[DFT (LDA)] Ba6O2SnZr [P4/mmm]: ΔHf = -1.09 eV atom⁻¹
[DFT (PBEsol)] anatase-type O2Sn, lattice parameters set to ZrO2 values (remark: doubtful: the pseudopotential, basis or grid may have caused an error): theoretical direct band gap = 1.194 eV; vs expt.: O2Sn (P42/mnm): band gap 3.7 eV (n-type)
[DFT (LDA)] C3Si [P-4m2]: atomic volume = 7.8 Å³ per atom
[DFT (PBEsol)] TaCu [C2/m]: ΔHf = 0.25 eV atom⁻¹
[DFT (r2SCAN)] CrP [P6_3/mmc], NiAs-type before relaxation: near-Fermi-level density of states (DOS, window half-width ≈ 0.2 eV) = 0.550 states/eV per atom, mean Fermi velocity ⟨vF⟩ = 3.752 10⁵ m/s, shear modulus (VRH average) = 154.1 GPa, Young's modulus (Voigt–Reuss–Hill average) = 369.5 GPa, energy relative to the Pnma phase = 22.17 meV per atom
[DFT (PBEsol)] O15Pb5Ti2Zr3 [Cm], uniaxial strain ∥ [100]: -1%: first-shell Pb bond distance (max.) = 3.164 Å, mean transverse strain ε_trans = 0.546 %
[DFT (LDA)] HfS4Zr, atomically thin sheet, -2% in-plane biaxial strain: total energy per atom referenced to zero strain = 9.978 meV per atom, average in-plane stress σ2D (+ tensile, − compressive) = -2.155 N/m
[PET-OMAD-S (machine-learned potential)] CuPt-ordered InGaSb2 [R3m], +1% uniaxial strain along [0001]: atomic volume = 31.7 Å³ per atom
[HSE06@PBE] AlGaIn6S8 [Amm2], -1.2% isotropic strain within the (010) plane: theoretical Eg = 1.21 eV
[DFT (LDA)] Sn3Si [P3m1], -2.25% uniaxial strain along [0001], other dimensions held: near-Fermi-level density of states (DOS, window half-width ≈ 0.2 eV) = 0.097 states/eV per atom
[DFT (r2SCAN)] zinc-blende AsIn: theoretical Eg = 0.30 eV; vs expt.: band gap 0.36 eV (sphalerite, at Γ)
[PET-OMat-S (machine-learned potential)] C15 Co2Ti [Fd-3m]: ΔHf = -0.31 eV atom⁻¹
[PET-OMAD-S (machine-learned potential)] GeSi3Zr4 [P2/m]: wavenumber of the lowest-lying optical phonon at the Brillouin zone centre (negative if imaginary) = -108.4 1/cm
[DFT (LDA)] Pt3SeS5 [P3m1]: near-Fermi-level density of states (DOS, window half-width ≈ 0.2 eV) = 0.073 states/eV per atom
[AIREBO (force field)] cubic diamond (C), +2% isotropic strain within the (001) plane: atomic volume = 5.8 Å³ per atom; vs expt.: unstrained C (Fd-3m): volume 5.67 Å³/atom (313 K, diffraction)
[AM05] AuSbAsCl [R3m]: ΔHf = 0.03 eV atom⁻¹